Simulation summary

| crystal | symmetry | theory | remark | bulk modulus [GPa] | expt. |
|---|---|---|---|---|---|
| KHTe | P1 | GGA-PBEsol | doubtful: the k-mesh, or the interpolation on it, may be too coarse | 15 | - |
| HfCuInSeS2 | P21/m, No. 11 | PET-OMat-S (machine-learned potential) | - | 35 | - |
| Sc-Co-Cu compound Sc3CoCu2 | Cmmm, No. 65 | GGA-PBEsol | - | 107 | - |
| V-Cr compound V4Cr5 | C2/m, No. 12 | SevenNet-l3i5 (machine-learned potential) | - | 237 | - |
| gold indium telluride AuInTe2 | P21, No. 4 | GGA-PBEsol | - | 41 | - |
| PbInTlHgBr4 | Cm, No. 8 | GGA-PBEsol | - | 20 | - |
| barium strontium calcium phosphide BaSrCa4P4 | C2/m, No. 12 | r²SCAN | - | 43 | - |
| cesium indium chromium iodide Cs2InCrI6 | Fm-3m, No. 225 | GGA-PBEsol | not the ground state | 18 | - |
| V-Cr compound VCr5 | Cmmm, No. 65 | GGA-PBEsol | - | 268 | - |
| AgCuF6 | R-3 | SevenNet-0+D3(BJ) (machine-learned potential) | - | 24 | - |
| rock-salt CaO | Fm-3m | GGA-PBEsol | - | 116 | bulk modulus = 111 GPa (halite, static compression) |
| barium indium gallium oxide BaInGaO4 | Imma, No. 74 | GGA-PBEsol | - | 123 | - |
| Ni-Pd-Au-Al compound Ni7PdAu6Al2 | C2, No. 5 | PET-OMat-S (machine-learned potential) | - | 161 | - |
| Cr3WB4 | Pc | SevenNet-0 (machine-learned potential) | - | 302 | - |
| Ba6Mg6In4GaGe | P-62m | r²SCAN | doubtful: it relaxed to a cell whose proportions differ from the given one's by over 8% | 28 | - |
| Ta5WPt2 | P-4m2 | EAM (force field) | - | 198 | - |
| Rh-Pt-Zn compound RhPt2Zn3 | P4/mmm, No. 123 | GGA-PBEsol | - | 204 | - |
| VNbNaScO7 | P1, No. 1 | PET-OMat-S (machine-learned potential) | - | 79 | - |
| Pt-Ni-Cu-Al compound Pt2NiCuAl6 | P3m1, No. 156 | EAM (force field) | - | 87 | - |
| stannite-type SnZnCu2S4 | - | MACE-MPA-0 (machine-learned potential) | - | 66 | SnZnCu2S4 (ordered kesterite, I-4): bulk modulus = 74 GPa (300 K, high-pressure powder XRD) |
| Be2GeSiAs2P2 | P1, No. 1 | r²SCAN | - | 88 | - |
| barium lanthanum iron oxide Ba2LaFeO6 | Fm-3m, No. 225 | GGA-PBEsol | not the ground state | 138 | - |
| indium telluride InTe | Pnnm, No. 58 | GGA-PBEsol | - | 49 | InTe (I4/mcm): bulk modulus = 28.7 GPa (high-pressure diffraction) |
| TiMo8 | C2/m | GGA-PBEsol | - | 261 | - |
| Ge3PO4F3 | P1, No. 1 | GGA-PBEsol | - | 10 | - |
| ordered Zr0.5Ti0.5Pd | P4/mmm, No. 123 | SevenNet-l3i5 (machine-learned potential) | - | 148 | - |
| yttrium scandium aluminum oxide Y3ScAl4O12 | Pm, No. 6 | SevenNet-0 (machine-learned potential) | - | 194 | - |
| Bi2ScS4Cl | C2/m, No. 12 | GGA-PBEsol | doubtful: it relaxed to a cell whose proportions differ from the given one's by over 8% | 53 | - |
| Al-Pt-Pd compound AlPtPd2 | C2/m, No. 12 | PET-OMAD-S (machine-learned potential) | - | 191 | - |
| LuNiGa2 | Cmcm | GGA-PBEsol | - | 113 | - |
| InGa2P2As | Imm2 | GFN1-xTB (tight binding) | - | 68 | - |
| Ag-Au-In compound Ag2Au3In | C2, No. 5 | SevenNet-l3i5 (machine-learned potential) | - | 98 | - |